DFT results

compound & symmetry & system & method & remark & result & measured \\
\hline
delta-gallium(II) selenide & P6$_{3}$mc & under biaxial strain of -2.4% in the (0001) plane & HSE06@PBE & - & calculated min. direct gap 2.194 eV & GaSe (P63mc): band gap 3.5 eV (film, 1 layer, 77 K, scanning tunnelling spectroscopy) \\
Mg$_{2}$AgAu & Fm$\bar{3}$m & - & MACE-MPA-0 (machine-learned potential) & without LO-TO splitting & ω$_{max}$(Γ) 227 cm-1 & - \\
TaWMo2P4 & Cm & +1% biaxial strain in the (100) plane & SevenNet-0 (machine-learned potential) & - & elastic strain energy 3.056 meV atom⁻¹; mean in-plane stress σ$_{∥}$ (positive = tensile) 3.177 GPa & - \\
h-BN & P63/mmc & +3% uniaxial strain along [11-20] & rev-vdW-DF2 & - & lowest optical phonon frequency at Γ (imaginary shown as negative) 35.70 cm-1 & - \\
NiCoB$_{2}$ & Amm2 & under biaxial strain of -1.5% in the (001) plane & PET-MAD-S 1.6 (machine-learned potential) & - & elastic strain energy 4.503 meV atom⁻¹; mean in-plane stress σ$_{∥}$ (positive = tensile) -6.434 GPa & - \\
ZrHf$_{2}$Sc & Pmm2 & - & GGA-PBEsol & - & ΔE$_{f}$ -0.01 eV atom⁻¹ & - \\
CaNiGeH & P4/nmm & -0.5% biaxial strain in the (100) plane & LDA & - & DOS within ~0.2 eV of E$_{F}$ 0.359 states/eV per atom & - \\
Al$_{2}$CdSe$_{2}$Te$_{2}$ & Ama2 & C2-ordered, unlike-pair fraction 50% & PET-OMAD-S (machine-learned potential) & - & shear modulus (VRH average) 16.61 GPa; VRH-averaged elastic modulus E 42.59 GPa; highest Γ-point phonon frequency of the simulation cell 376.3 cm-1; energy relative to the C2 ordering with 67% unlike pairs 42.93 meV atom⁻¹ & - \\
Hf$_{3}$SiO$_{8}$ & Immm & uniaxial strain ∥ [010]: +0.8% & GGA-PBEsol & - & atomic volume 11.2 A^3/atom & - \\
WSeTe & - & sheet & SevenNet-l3i5 (machine-learned potential) & doubtful: it relaxed to a cell whose proportions differ from the given one's by over 8%; without LO-TO splitting & ω$_{max}$(Γ) 279 cm-1 & - \\
VLi$_{2}$Na$_{2}$O$_{4}$ & Cmcm & - & PBE+U & - & highest spin moment of any atom 0.960 Bohr magnetons & - \\
Cr$_{3}$NbTa$_{4}$C$_{4}$ & Pm & - & r²SCAN & - & average distance from the Cr site to its 3 nearest neighbors 2.015 Å & - \\
MnFeCo2Ni4 & Pmm2 & +1.5% biaxial strain in the (001) plane & MACE-MPA-0 (machine-learned potential) & - & atomic volume 11.4 A^3/atom & - \\
FeCu$_{5}$Se$_{6}$ & P3m1 & - & GGA-PBEsol & - & ΔE$_{f}$ -0.08 eV atom⁻¹ & - \\
SnY$_{2}$SiO$_{7}$ & Cm & at the lattice parameters of Y$_{2}$GeSiO$_{7}$ & r²SCAN & - & hole effective mass (harmonic mean over directions) 3.799 m_0 & - \\
HfSi$_{5}$C$_{4}$Ge$_{2}$ & Pmm2 & under biaxial strain of +1.6% in the (100) plane & GGA-PBE & - & distance from Ge to its farthest first-shell neighbor 2.437 Å; lattice strain perpendicular to the (100) planes -0.991 % & - \\